First-principles data

DFT-PBEsol run on ZrS2 in Pca2_1, no. 29, (100)-oriented surface, 12.8-Å-thick slab finished: valence band maximum below the vacuum level = 4.16 eV; vs measured: ZrS2 (P-3m1): ionisation energy = 6.9 eV (single crystal, (001) face, photoemission threshold)
DFT-PBEsol run on CdCl2, sheet finished: valence band maximum below the vacuum level = 7.92 eV